In the lab, Bi2O3 (P-421c) shows a bulk modulus of 38 GPa (powder, synchrotron X-ray diffraction in a diamond anvil cell). According to PET-OMat-S+D3(BJ) (machine-learned potential), bismuth oxide (Bi2O3) (P-421c, #114) has a bulk modulus B of 29 GPa.